DFT results

rev-vdW-DF2 gives Pt<sub>2</sub>SnSe<sub>6</sub> [P-3m1] a density of states within about 0.4 eV of the Fermi level of 0.222 states/eV per atom.
DFT (LDA) predicts that stannic oxide [P3<sub>2</sub>21] has a volume of 15 Å³/atom. In the lab, SnO2 (P42/mnm) shows a volume of 11.97 Å³/atom (diffraction).
DFT-PBEsol predicts that a gallium dopant on an aluminum site in ordered In<sub>0.5</sub>Al<sub>0.5</sub>As<sub>0.5</sub>Sb<sub>0.5</sub> [R3m] (1-in-7 replacement) has a substitution energy of 0.2 eV.
PBE0@PBE gives the (11-20) surface of Mg3SSe2 [P3m1] (8.3 Å film) an electron affinity of 2.7 eV.
MACE-MPA-0 (machine-learned potential) predicts that CuPtCo [P3m1] has an elastic constant C44 of 58.56 GPa and a Poisson's ratio (Hill average) of 0.324.
DFT-PBEsol predicts that the AlCr<sub>2</sub>As(1 0 0) surface [P2<sub>1</sub>] (film thickness 9.3 Å) (remark: doubtful) has a magnetic moment of 0.1 μB/atom.
SevenNet-0 (machine-learned potential) gives Bi<sub>2</sub>SeTe<sub>2</sub> [R3m] (remark: doubtful: it includes the strain energy of another functional's geometry) a formation energy of -0.3 eV/atom. In experiments on Bi2SeTe2 (R-3m), the formation enthalpy is -112 kJ/mol.
DFT-r2SCAN gives ScLuS<sub>2</sub> [P4/mmm] a volume of 19 Å³/atom.
r2SCAN+rVV10 gives a neutral niobium vacancy in WC-type niobium mononitride (36-atom host supercell, Nb-rich regime) (remark: doubtful: it includes the strain energy of another functional's geometry) a formation energy of 3.6 eV.
DFT-PBE predicts that the AlBN<sub>2</sub>(11-20) surface [P3m1] (film thickness 4.3 Å) has a surface energy of 1.3 J/m2.
DFT (LDA) gives the zinc-blende tin carbide(1 1 0) surface (3.6 Å film with H-terminated surfaces) an electron affinity of 2.3 eV.
HSE06@PBE gives a selenium dopant on a sulfur site (site 3 of 4) in ordered W<sub>0.25</sub>Mo<sub>0.75</sub>S<sub>2</sub> [Pmm2] (1-in-16 replacement) a calculated widest gap near the Fermi level of 1.291 eV and a calculated gap between filled and empty levels of 1.291 eV.